| Crystal | Space group | Case | measured | Functional | Average volume per atom [A^3/atom] |
|---|---|---|---|---|---|
| TiMnO3-II | - | at a pressure of 2.5 GPa | TiMnO3 (R-3) at ambient pressure: volume 10.89 Å³/atom (diffraction) | PET-OMat-S (machine-learned potential) | 11.0 |
| Y4BSeS2 | No. 74 | Imma ordering, 62% unlike pairs | - | r2SCAN | 21.4 |